- TiTa2NbAl12 in Pmmm: LAK (remark: doubtful: the average over energy may be far from the value at the Fermi level itself, and can even change the other way) density of states within about 0.4 eV of the Fermi level 0.223 states/eV per atom
- NbCo₂Al in P4/mmm, (110) facet, 7.9-Å-thick slab: PBE density of states within about 0.2 eV of the Fermi level 1.114 states/eV per atom
- boron nitride in P6̄m2, atomically thin sheet, thickness of 4 layers: rev-vdW-DF2 cleavage energy 0.4 J/m2
- Hf₂TiN₃ in I4/mmm, (110) facet, 6.7-Å-thick slab: PBE surface energy 1.4 J/m2
- ordered Sn₀.₂Si₀.₈C in R3m, point defect Sn_Si (q = 0) (site 1 of 4), 40-atom host supercell: r²SCAN mean outward shift of the defect site's first shell of neighbours 0.181 Å, largest shift of a host atom 0.256 Å
- Co, (0001) film, about 10 Å thick: PBE work function 5.0 eV
- Al3N2As in P3m1, (11-20) surface, 9.8 Å film: PBE (remark: doubtful: it includes the strain energy of another functional's geometry) surface energy 0.3 J/m2
- titanium dioxide in Pnma, (010) facet, 7.4-Å-thick slab: RPBE+U ionization energy 7.6 eV; vs expt.: TiO2 (anatase, I41/amd): ionisation energy 7.3 eV (valence band maximum relative to vacuum)
- KInTe2 in I4/mcm: PET-OMAD-S (machine-learned potential) volume 33 Å³/atom; vs expt.: volume 33.53 Å³/atom (diffraction)
- chalcopyrite silver indium telluride: r²SCAN shear modulus (Hill average) 14.13 GPa, Young's modulus (Hill average) 38.07 GPa, elastic constant C11 52.97 GPa, elastic constant C12 35.50 GPa, elastic constant C13 36.13 GPa, elastic constant C33 52.71 GPa
- CdPb2Br6, sheet: r²SCAN mean distance to the nearest neighbour 2.863 Å, height between the outermost atoms 3.231 Å, lattice constant a 7.465 Å, mean distance from Pb to its 6 nearest neighbours 3.051 Å, mean distance from Cd to its 6 nearest neighbours 2.809 Å
- HgZnSeTe in P3m1, point defect Sb_Te, 1/9 substitution: HSE06+D3(BJ) net spin moment of the cell 2.997 μB, largest spin moment on one atom 0.291 μB
- Ti₃Co₃Ge₂Si in P3, point defect V_Ti (q = 0), 27-atom host supercell: r²SCAN density of states within about 0.4 eV of the Fermi level 0.643 states/eV per atom
- MoSSe in P6₃mc: LDA (VWN) computed band gap 0.6 eV; vs expt.: MoSSe (P3m1): optical gap 1.68 eV (film, 1 layer, photoluminescence)
- hafnia in P4₂/nmc, (100) facet, 7.1-Å-thick slab: HSE06@PBE electron affinity 1.4 eV; vs expt.: HfO2 (phase not stated): electron affinity 2.7 eV
- PdNiGe₂ in Pmn2₁, (100) facet, 5.2-Å-thick slab: r²SCAN work function 4.5 eV
- ordered PbS₀.₅Se₀.₅ in R3̄m: PBEsol volume 27 Å³/atom
- ordered Ge₀.₅Si₀.₅O₂ in Pc, (010) facet, 21.2-Å-thick slab: PBEsol surface energy 1.5 J/m2
- 15R-zinc sulphide: PBE lattice constant a 3.846 Å, lattice constant c 47.18 Å, density 4.016 g/cm³, mean distance to the nearest neighbour 2.356 Å, shortest distance between two atoms 2.355 Å; vs expt.: a = 3.822, c = 46.79 Å (15R, hexagonal axes); ZnS (wurtzite 2H, P63mc): density 4.09 g/cm³ (X-ray density)
- ordered Sr₀.₅Ca₀.₅Mg₂ in P6₃mc, (101̄0) facet, 11.0-Å-thick slab: r²SCAN work function 3.0 eV
- Ga3Al3As5P in Cm: PBE+D3(BJ) (remark: doubtful: it includes the strain energy of another functional's geometry) energy of formation -0.4 eV/atom
- scandia in R3̄c, point defect V_O (q = 0), 40-atom host supercell: r2SCAN+rVV10 computed widest gap near the Fermi level 3.377 eV, computed gap between filled and empty levels 1.353 eV; vs expt.: undoped Sc2O3 (bixbyite, Ia-3): band gap 6.3 eV
- L12 MnNi3 in Pm-3m, (111) surface, 6.2 Å film: PBEsol density of states within about 0.2 eV of the Fermi level 1.323 states/eV per atom, spin polarisation near the Fermi level -35.54 %, largest spin moment on one atom 3.646 μB
- wurtzite cadmium telluride, (101̄0) facet, 12.1-Å-thick slab: PBEsol+D3(BJ) computed band gap 1.1 eV; vs expt.: CdTe (P63mc): band gap 1.47 eV (film, UV-Vis absorption)
- Ba4HfTiZr2O12 in I4/mmm: PBEsol energy of mixing from Ba2HfZrO6 and Ba2TiZrO6 in the P4/mmm structure -0.249 meV/atom
- ordered GaTe₀.₅S₀.₅, atomically thin sheet: r²SCAN (remark: doubtful) electron affinity 4.3 eV
- CoNiAl2 in P21: EAM (force field) volume 12 Å³/atom
- InGa₂AlAs₄ in P1, point defect Ge_Ga (site 2 of 2), 1/8 substitution: LDA lattice constant a 4.063 Å, lattice constant b 7.027 Å, lattice constant c 7.039 Å, mean distance from the doped site to its 4 nearest neighbours 2.471 Å, change in volume per atom 1.022 %
- InGaMgO4 in R3m, (11-20) surface, 6.8 Å film: PBE ionization energy 6.1 eV
- MoPb₂ in P6₄22, (0001) facet, 12.6-Å-thick slab: PBEsol (remark: doubtful: the cell's symmetry or starting geometry may have kept it from a lower structure) mean distance to the nearest neighbour 2.838 Å, distance between the film's outermost nuclei 10.50 Å, shortest distance between two atoms 2.712 Å
- ordered Ta₀.₅Nb₀.₅C in P6̄m2, (112̄0) facet, 4.6-Å-thick slab: PBEsol work function 3.6 eV
- ordered Sn₀.₅Ge₀.₅O₂ in P4̄2₁m, (100) facet, 9.2-Å-thick slab: revTPSS computed smallest direct gap 1.879 eV